Computed values

rVV10 predicts that C6H6N2OS2 [P21] (at 0.5 GPa) (remark: without LO-TO splitting) has a highest optical phonon frequency at Γ of 3402 cm-1. In experiments on unstrained ZrB12 (Fm-3m), the highest zone-centre phonon is 1090 cm⁻¹ (single crystal, polarised Raman scattering). CHGNet 0.3.0 (machine-learned potential) gives zirconium dodecaboride [Fm-3m] (ε_biax = +1.2% in the (111) plane) (remark: without LO-TO splitting) a highest optical phonon frequency at Γ of 906 cm-1. DFT (PBEsol) predicts that PtAuSb2 [P-3m1] (remark: without LO-TO splitting) has a highest optical phonon frequency at Γ of 165 cm-1. GFN1-xTB (tight binding) predicts that In3BP4 [R3m] (remark: without LO-TO splitting) has a highest optical phonon frequency at Γ of 644 cm-1. PET-MAD-S 1.6 (machine-learned potential) predicts that In7AlAs2Sb6 [Pm] (remark: without LO-TO splitting) has a highest optical phonon frequency at Γ of 321 cm-1. PET-OMat-S (machine-learned potential) predicts that ZrMoN2 [P-6] (remark: without LO-TO splitting) has a highest optical phonon frequency at Γ of 645 cm-1. In experiments on GaSe0.75S0.25 (alloy, P-6m2), the highest zone-centre phonon is 324.9 cm⁻¹ (300 K, Raman scattering). MACE-MPA-0+D3(BJ) (machine-learned potential) predicts that ordered GaSe0.75S0.25 [P63mc] (remark: without LO-TO splitting) has a highest optical phonon frequency at Γ of 314 cm-1. r2SCAN+D3(BJ) predicts that C38H22 [P21/c] (at 1 GPa) (remark: without LO-TO splitting) has a highest optical phonon frequency at Γ of 3230 cm-1. EAM (force field) gives WCu7 [Fm-3m] (remark: without LO-TO splitting) a highest optical phonon frequency at Γ of 287 cm-1. DFT (PBEsol) predicts that InFeRh4Al2 [P4/mmm] (remark: not the ground state; without LO-TO splitting) has a highest optical phonon frequency at Γ of 334 cm-1. DFT (PBEsol) gives Ru2NiSn [P4/mmm] (remark: without LO-TO splitting) a highest optical phonon frequency at Γ of 273 cm-1. MACE-MPA-0+D3(BJ) (machine-learned potential) predicts that SrSc2HfO6 [P4/mmm] (remark: without LO-TO splitting) has a highest optical phonon frequency at Γ of 854 cm-1. optB88-vdW gives HgPbSTe [R3m] (remark: without LO-TO splitting) a highest optical phonon frequency at Γ of 178 cm-1. PET-OMAD-S+D3(BJ) (machine-learned potential) predicts that InGa2TeSe2 [P3m1] (remark: without LO-TO splitting) has a highest optical phonon frequency at Γ of 291 cm-1. DFT (PBEsol) predicts that IrCo2Cu2Al [Imm2] (remark: without LO-TO splitting) has a highest optical phonon frequency at Γ of 357 cm-1. hybrid DFT (HSE06) predicts that Au2CuSb4 [R-3m] (remark: without LO-TO splitting) has a highest optical phonon frequency at Γ of 164 cm-1.